PBE run on Al1 As4 Ga1 In2 in #6 finished: smallest first-neighbour distance of aluminum = 2.484 Å, longest Al bond length in the first coordination shell = 2.539 Å
PBE run on C1 Co3 Li1 in #221, magnetic ordering: ferromagnetic finished: ΔHf = 0.05 eV per atom
LDA run on Ca1 O2 Sr1 in #166 (remark: doubtful: it includes the strain energy of another functional's geometry) finished: ΔHf = -3.21 eV per atom
RPBE run on Cu1 Na1 Se1 in #129, +2.4% [110] uniaxial strain finished: volume per atom = 20.8 A^3/atom; vs measured: unstrained Cu1 Na1 Se1 (P4/nmm): volume 19.11 Å³/atom (diffraction)